{"compound": "chalcopyrite CuInS2", "space_group": "#122", "measured": "volume 21.04 Å³/atom (diffraction)", "method": "SOGGA", "V/N [Å³/atom]": 20.5}
{"compound": "La2Se3", "space_group": "R-3c", "method": "B3PW91", "V/N [Å³/atom]": 33.7}
{"compound": "KAgZn3S3O", "space_group": "#8", "method": "HSE06", "V/N [Å³/atom]": 20.1}
{"compound": "YZrSnC", "space_group": "P-6m2", "method": "HSE06", "V/N [Å³/atom]": 19.8}
{"compound": "La3AlO", "space_group": "#123", "method": "LDA", "V/N [Å³/atom]": 23.2}
{"compound": "HfSiC2", "space_group": "P63mc", "system": "at 5 GPa", "method": "r2SCAN", "V/N [Å³/atom]": 12.8}
{"compound": "BaCuInSn2", "space_group": "#44", "method": "PET-MAD-S 1.6 (machine-learned potential)", "V/N [Å³/atom]": 26.5}
{"compound": "TaNbPd2", "space_group": "#99", "method": "PBEsol", "V/N [Å³/atom]": 16.1}
{"compound": "Hf4PtPd", "space_group": "#123", "system": "+2.4% [001] uniaxial strain", "method": "PBEsol", "V/N [Å³/atom]": 19.0}
{"compound": "beta-InSe", "method": "HSE06+D3", "V/N [Å³/atom]": 30.3}
{"compound": "BaAgGe3", "space_group": "#107", "method": "r²SCAN+SOC", "V/N [Å³/atom]": 23.0}
{"compound": "MoVTe4", "space_group": "#187", "system": "-1.5% [1-100] uniaxial strain", "method": "r²SCAN+rVV10", "V/N [Å³/atom]": 25.7}
{"compound": "Mg3N2", "space_group": "#164", "method": "LC-ωPBE", "V/N [Å³/atom]": 11.2}
{"compound": "PbGaAlSe4", "space_group": "#125", "method": "optB88-vdW", "V/N [Å³/atom]": 27.8}
{"compound": "Ga2AlP3", "space_group": "#156", "system": "-1% biaxial strain parallel to (0001)", "method": "PBEsol", "V/N [Å³/atom]": 19.9}
{"compound": "V2MoTe6", "space_group": "#12", "system": "-1.5% [010] uniaxial strain", "method": "HSE06+D3(BJ)", "V/N [Å³/atom]": 22.4}
{"compound": "Ag2In2STe3", "space_group": "#5", "system": "external pressure of 1.5 GPa", "method": "LDA", "V/N [Å³/atom]": 28.7}
{"compound": "NbSe3S8", "space_group": "C2", "method": "r²SCAN+D3(BJ)", "V/N [Å³/atom]": 22.1}
{"compound": "AuN2Te", "space_group": "#2", "method": "r²SCAN+rVV10", "V/N [Å³/atom]": 25.5}
{"compound": "PtGe2", "space_group": "#58", "system": "+2% biaxial strain parallel to (001)", "measured": "unstrained PtGe2 (Pnnm): volume 17.39 Å³/atom (diffraction)", "method": "HSE06", "V/N [Å³/atom]": 17.9}
{"compound": "Pb2SnS2Te", "space_group": "#164", "method": "r²SCAN-L", "V/N [Å³/atom]": 28.6}
{"compound": "BaSrTa2N2O4", "space_group": "#107", "method": "PBEsol", "V/N [Å³/atom]": 13.6}
{"compound": "TaMo3S4Se4", "space_group": "#156", "method": "HSE06+D3(BJ)", "V/N [Å³/atom]": 18.1}
{"compound": "PbO2", "space_group": "I41/amd", "system": "+3% biaxial strain in the (100) plane", "measured": "unstrained PbO2 (P42/mnm): volume 13.88 Å³/atom (diffraction)", "method": "PBEsol", "V/N [Å³/atom]": 16.7}
{"compound": "HfNi5", "space_group": "Cmmm", "method": "HSE12s", "V/N [Å³/atom]": 11.8}
{"compound": "Rb2HOCl", "space_group": "#11", "method": "optPBE-vdW", "V/N [Å³/atom]": 24.6}
{"compound": "AgCuIn", "space_group": "#107", "system": "-1.5% biaxial strain parallel to (100)", "method": "r²SCAN+SOC", "V/N [Å³/atom]": 16.8}
{"compound": "Mg2NbZn3", "space_group": "#123", "method": "MACE-MPA-0 (machine-learned potential)", "remark": "doubtful: it relaxed to a cell whose proportions differ from the given one's by over 8%", "V/N [Å³/atom]": 16.9}
{"compound": "Hf2As3S", "space_group": "#99", "method": "revTPSS", "V/N [Å³/atom]": 18.1}
{"compound": "In2GaP3", "space_group": "I-4m2", "method": "PBEsol", "V/N [Å³/atom]": 23.5}
{"compound": "FeGe2", "space_group": "#140", "system": "-1.6% [001] uniaxial strain", "method": "PBEsol", "V/N [Å³/atom]": 13.6}
{"compound": "Zr4AuCu", "space_group": "#97", "method": "HSE06", "V/N [Å³/atom]": 20.2}